Simulation summary

- PbHfO3 (P4mm), +0.8% uniaxial strain along [001]: PET-OMat-S (machine-learned potential) V/N 14.6 Å^3/atom; vs measured: unstrained PbHfO3 (Pbam): volume = 14.12 Å³/atom (diffraction)
- ε-iron monosilicide, -3% uniaxial strain along [111]: PBEsol (remark: without LO-TO splitting) highest-frequency Γ mode without LO–TO splitting 510 1/cm; vs measured: unstrained FeSi (cubic B20, P213): highest zone-centre phonon = 436 cm⁻¹ (Raman scattering)
- TiPtTe₄ (P2/m): LDA DOS within ~0.2 eV of EF 0.631 states/eV per atom, highest spin magnetic moment among all atomic sites 0.000 μ_B
- fluorite-type Al₂Cu, -3% biaxial strain in the (001) plane: PBEsol DOS within ~0.2 eV of EF 0.277 states/eV per atom, ⟨vF⟩ 11.04 10⁵ m/s, ΔE vs. the undeformed cell 17.12 meV per atom, mean in-plane stress σ∥ (positive = tensile) -5.967 GPa
- B₂NAs (R3m): PBEsol V/N 9.7 Å^3/atom
- CdHgZn2S4 (P3m1): PET-OMat-S (machine-learned potential) Voigt–Reuss–Hill shear modulus 22.52 GPa, isotropic Young's modulus in the Voigt–Reuss–Hill (VRH) scheme 59.80 GPa, C11 85.05 GPa, C12 43.55 GPa, C13 38.76 GPa, C33 110.1 GPa
- SnSi₃Ge₄ (Pmm2): r2SCAN V/N 23.0 Å^3/atom
- TaNb₂N₃ (R32), -1% biaxial strain in the (0001) plane: PET-MAD-S 1.6 (machine-learned potential) ΔE vs. the undeformed cell 4.531 meV per atom, mean in-plane stress σ∥ (positive = tensile) -6.624 GPa
- Sc₂Fe₃In₉ (Ama2): PBE E_f 0.01 eV atom⁻¹
- TiTa₂Nb₃N₆ (P3m1), -1.6% biaxial strain in the (0001) plane: r2SCAN lattice strain perpendicular to the (0001) planes 0.543 %
- Al₄As₃P (P-43m): PBEsol Voigt–Reuss–Hill shear modulus 39.51 GPa, isotropic Young's modulus in the Voigt–Reuss–Hill (VRH) scheme 100.3 GPa, C11 108.0 GPa, C12 54.56 GPa, C44 51.37 GPa
- B4N3P (P-6m2): PET-MAD-S 1.6+D3(BJ) (machine-learned potential) minimum optical phonon frequency ω_min at the Γ point (imaginary modes negative) -494.9 1/cm